First-principles data

According to r²SCAN, YCu3Ga2 (#65) has a DOS near EF (about ±0.2 eV) of 0.335 states/eV per atom, a directionally averaged bare plasma frequency of 5.843 eV and a direction-averaged ρλ of 11.66 10⁻¹⁶ Ω m².
At the r²SCAN+rVV10 level, BiAsSeTe2 (#10) (remark: doubtful) shows a harmonic mean of the directional hole effective masses of 0.260 m_e.
According to GGA-PBEsol, SbInS3 (#161) has a cell volume per atom of 24.1 Å³/atom.
At the MACE-MPA-0 (machine-learned potential) level, Pb2SrS3 (#164) shows a C44 of 36.47 GPa, a Poisson's ratio νH in the Hill approximation of 0.266, a polycrystalline longitudinal sound velocity of 3.752 km/s, an isotropic aggregate VS of 2.118 km/s and a Debye temperature derived from elastic moduli of 232.4 K.
At the GGA-PBEsol level, KAgSe (P4/nmm) shows a cell volume per atom of 25.1 Å³/atom. In experiments on it, the volume is 25.84 Å³/atom (diffraction).
At the HSE level, TaW4 (#139) (remark: doubtful: it includes the strain energy of another functional's geometry) shows an E_f of -0.09 eV/atom.
According to r²SCAN, Li2CaTiO4 (I-42m) has a cell volume per atom of 11.1 Å³/atom.
According to r²SCAN+D4, Ca3S2Te (#164) has an E_f of -2.26 eV/atom.
According to PET-MAD-S 1.6 (machine-learned potential), MgZrIrIn (#216) has an E_f of -0.48 eV/atom.
According to PET-MAD-S 1.6 (machine-learned potential), Cu2GeO2 (#15) has a cell volume per atom of 12.6 Å³/atom.
According to GGA-PBEsol, MgSc2Se (#166) has a lowest optical phonon frequency at Γ (imaginary shown as negative) of 144.9 cm^-1, an e-ph resistivity at 300 K (I ∥ ab) of 35.74 μΩ·cm, a c-axis resistivity due to electron-phonon scattering at 300 K of 35.44 μΩ·cm, an electron-phonon mass enhancement parameter λ of 0.257 and an average distance an electron travels between collisions at 300 K of 6.016 nm.
At the TM level, MgHfIrGa (F-43m) shows a cell volume per atom of 15.9 Å³/atom.
According to r²SCAN, TiNbSnC (#187) has an e-ph resistivity at 300 K (I ∥ ab) of 24.45 μΩ·cm, a c-axis resistivity due to electron-phonon scattering at 300 K of 78.98 μΩ·cm, an electron-phonon mass enhancement parameter λ of 0.710 and an average distance an electron travels between collisions at 300 K of 4.423 nm.
According to GGA-PBEsol, SrCdZn (#129) has a C33 of 50.21 GPa, a C44 of 22.23 GPa, a Poisson's ratio νH in the Hill approximation of 0.294, a polycrystalline longitudinal sound velocity of 3.255 km/s, an isotropic aggregate VS of 1.758 km/s and a Debye temperature derived from elastic moduli of 196.5 K.
According to LDA, tin(IV) sulfide (SnS2) (#227) (-3.6% axial strain in the [001] direction) (remark: without LO-TO splitting) has a highest-frequency Γ mode without LO–TO splitting of 325 cm^-1. Experiment gives unstrained SnS2 (P-3m1) a highest zone-centre phonon of 339 cm⁻¹ (single crystal, room-temperature far-infrared reflectivity).
According to r²SCAN, LiZn2GaSe4 (#121) has a harmonic mean of the directional hole effective masses of 0.416 m_e.
At the MACE-MPA-0 (machine-learned potential) level, Nb2Ni3 (#71) shows a bulk elastic modulus of 192 GPa.
At the r²SCAN level, Cu2TaNbO6 (#12) shows a cell volume per atom of 13.8 Å³/atom.
According to r²SCAN, Sr2Fe2OS2F2 (#139) has a cell volume per atom of 16.2 Å³/atom. Experiment gives Sr2Fe2OS2F2 (I4/mmm) a volume of 16.32 Å³/atom (293 K, diffraction).
According to r²SCAN, Be2GeTiP4 (#82) has an E_f of -0.37 eV/atom.
At the PET-MAD-S 1.6 (machine-learned potential) level, ordered NbSe0.5S1.5 (#8) (remark: doubtful: it includes the strain energy of another functional's geometry) shows an E_f of -1.17 eV/atom.
At the HSE level, Sr3AsBi (#59) shows a theoretical minimum direct band gap of 1.199 eV.
At the GGA-PBEsol level, Sr2FeTaO6 (Fm-3m) (remark: not the ground state) shows a DOS near EF (about ±0.4 eV) of 0.201 states/eV per atom, a spin polarisation near the Fermi level of -2.92 %, a max. Γ phonon freq. (computed cell) of 818.4 cm^-1 and a maximum local spin moment of 3.805 μ_B.
At the r²SCAN level, diindium selenide (In2Se) (#164) (-1% isotropic strain within the (11-20) plane) shows a lowest optical phonon frequency at Γ (imaginary shown as negative) of 77.65 cm^-1.